DFT results

PET-OMat-S+D3(BJ) (machine-learned potential) gives TiMoCo2Si2 [Pmc21] (at 16 GPa) a mean atomic volume of 11.6 A^3/atom. GGA-PBEsol gives an isolated sheet of MoWS₃Se a formation energy of -0.86 eV atom⁻¹. MACE-MPA-0 (machine-learned potential) gives NbNa₃O₈ [#121] a lowest Γ-point phonon frequency excluding acoustic modes (imaginary reported as negative) of -33.13 cm⁻¹. r2SCAN meta-GGA gives Ni₃AgF₇ [#74] a net spin moment of 0.00 Bohr magnetons per atom. MEAM (force field) gives 8H-SiC ((0001) in-plane biaxial strain of +1%) a strain energy per atom of 3.498 meV atom⁻¹ and an avg. in-plane stress (+ = tension) of 5.347 GPa. GW (G₀W₀@PBE) gives cubic perovskite ZrBaO₃ (initial space group Amm2) a calculated bandgap energy of 4.51 eV. Measurements on it find a band gap of 4.74 eV (cubic perovskite, UV-visible transmittance). r2SCAN meta-GGA predicts that SrH₂ [#225] has a lowest Γ-point phonon frequency excluding acoustic modes (imaginary reported as negative) of 625.1 cm⁻¹. PBEsol0 gives HfTiO4 [Pc] (+1% uniaxial strain along [100]) a calculated bandgap energy of 5.12 eV. Measurements on HfTiO4 (orthorhombic, Pbcn) find an optical gap of 3.42 eV (nanostructure, nanocrystalline sputtered film, allowed indirect transition, optical transmission).